{"formula": "B19 WIr", "sg": "Pmma", "case": "+1.5% biaxial strain in the (100) plane", "xc": "r2SCAN meta-GGA", "largest Ir–ligand distance in the first coordination shell [Å]": 2.852, "ε_⊥ (normal to the (100) plane) [%]": -0.956}
{"formula": "MgCd3Te3Se", "sg": "#160", "xc": "DFT (PBEsol)", "remark": "doubtful", "ε(0)": 10.6}
{"formula": "MoRuSi", "sg": "#107", "xc": "AM05", "near-Fermi-level density of states (DOS, window half-width ≈ 0.2 eV) [states/eV per atom]": 0.584, "Fermi-surface average of v_F [10⁵ m/s]": 3.859, "directionally averaged bare plasma frequency [eV]": 4.834, "intraband plasma frequency ω_p (E ∥ ab) [eV]": 5.273, "c-axis Drude plasma frequency [eV]": 3.809, "orientation-averaged ρλ product [10⁻¹⁶ Ω m²]": 10.02}
{"formula": "ZrSnS2Te2", "sg": "#156", "case": "+1.5% [11-20] uniaxial strain, lateral dimensions fixed", "xc": "HISS", "near-Fermi-level density of states (DOS, window half-width ≈ 0.2 eV) [states/eV per atom]": 0.135}
{"formula": "In2GaP2Sb", "sg": "I-4m2", "case": "at 1 GPa", "xc": "HSE06 hybrid DFT", "calculated band-gap energy [eV]": 0.87}
{"formula": "NaRhSSe", "sg": "#160", "xc": "r2SCAN meta-GGA", "directional harmonic mean hole mass ⟨1/m_h*⟩⁻¹ [mₑ]": 1.578}
{"formula": "ScInSe2O6F2", "sg": "#6", "xc": "SevenNet-0 (machine-learned potential)", "remark": "doubtful: the cell is unstable against strain in DFT", "bulk modulus B [GPa]": 68}
{"formula": "Re3Se4Te2", "sg": "P-3m1", "xc": "r²SCAN-L", "near-Fermi-level density of states (DOS, window half-width ≈ 0.2 eV) [states/eV per atom]": 0.792}
{"formula": "Rb2Na2HfTe4", "sg": "C222", "xc": "HISS", "calculated minimum direct band gap [eV]": 3.074, "directional harmonic mean hole mass ⟨1/m_h*⟩⁻¹ [mₑ]": 0.925}
{"formula": "NbRu3", "sg": "#25", "xc": "r2SCAN meta-GGA", "cell volume per atom [Å3/atom]": 14.5}
{"formula": "CsAuBr2", "sg": "#12", "xc": "r2SCAN meta-GGA", "maximum phonon frequency at Γ (simulation cell) [1/cm]": 246.1}
{"formula": "ordered In0.4Al0.6P", "sg": "#119", "case": "P = 1 GPa", "xc": "GFN1-xTB (tight binding)", "cell volume per atom [Å3/atom]": 23.1}
{"formula": "ZrIrSb", "sg": "#216", "xc": "HSE06 hybrid DFT", "calculated minimum direct band gap [eV]": 2.600, "directional harmonic mean hole mass ⟨1/m_h*⟩⁻¹ [mₑ]": 0.338, "polycrystalline shear modulus in the Voigt-Reuss-Hill approximation [GPa]": 82.92, "isotropic Young's modulus in the Voigt–Reuss–Hill (VRH) scheme [GPa]": 213.9, "elastic modulus C11 [GPa]": 274.1, "elastic modulus C12 [GPa]": 117.0, "experimental value": "smallest direct gap = 1.9 eV (powder, diffuse reflectance)"}
{"formula": "AlP", "sg": "P42/mnm", "case": "-3% uniaxial strain along [001]", "xc": "DFT (PBEsol)", "remark": "without LO-TO splitting", "ω_max(Γ) [1/cm]": 472}
{"formula": "Nb2WB6", "sg": "#166", "xc": "AM05", "cell volume per atom [Å3/atom]": 8.9}
{"formula": "HfZrCo2Zn", "sg": "#44", "case": "+1.5% axial strain in the [010] direction", "xc": "DFT (PBEsol)", "cell volume per atom [Å3/atom]": 15.2}
{"formula": "Mg6ZnSe3Te4", "sg": "#160", "xc": "PET-MAD-S 1.6 (machine-learned potential)", "remark": "without LO-TO splitting", "ω_max(Γ) [1/cm]": 321}
{"formula": "ScSeF", "sg": "P63/mmc", "xc": "r2SCAN meta-GGA", "calculated band-gap energy [eV]": 1.41}
{"formula": "Pt", "sg": "Fm-3m", "case": "+2% uniaxial strain along [001]", "xc": "r2SCAN meta-GGA", "ab-plane ρ × λ [10⁻¹⁶ Ω m²]": 3.623, "ρ_0 × λ (∥ c) [10⁻¹⁶ Ω m²]": 3.680, "energy relative to the unstrained structure [meV atom⁻¹]": 2.588, "applied uniaxial stress (σ > 0 for tension) [GPa]": 2.912}
{"formula": "CuPt-ordered Ga0.5Al0.5As", "case": "biaxially strained by -1.5% in the (0001) plane", "xc": "SevenNet-0 (machine-learned potential)", "cell volume per atom [Å3/atom]": 23.2}
{"formula": "Ba4B2O6BrCl", "sg": "#156", "xc": "r²SCAN+D3(BJ)-ATM", "remark": "without LO-TO splitting", "ω_max(Γ) [1/cm]": 1218}
{"formula": "Ti2PtLiIn2", "sg": "#187", "xc": "DFT (PBEsol)", "elastic modulus C33 [GPa]": 180.6, "elastic modulus C44 [GPa]": 32.40, "directionally averaged bare plasma frequency [eV]": 3.509, "intraband plasma frequency ω_p (E ∥ ab) [eV]": 2.038, "c-axis Drude plasma frequency [eV]": 5.350, "orientation-averaged ρλ product [10⁻¹⁶ Ω m²]": 12.64}
{"formula": "In3PSb2", "sg": "P3m1", "xc": "DFT (PBEsol)", "elastic modulus C33 [GPa]": 90.82, "elastic modulus C44 [GPa]": 20.01, "ν_H": 0.300, "H_V (empirical estimate) [GPa]": 3.346, "longitudinal wave velocity of the polycrystalline aggregate [km s⁻¹]": 3.774, "aggregate shear-wave velocity V_S [km s⁻¹]": 2.016}
{"formula": "HgSbP", "sg": "Cm", "case": "+1.6% uniaxial strain along [010], other dimensions held", "xc": "DFT-LDA", "near-Fermi-level density of states (DOS, window half-width ≈ 0.2 eV) [states/eV per atom]": 0.135}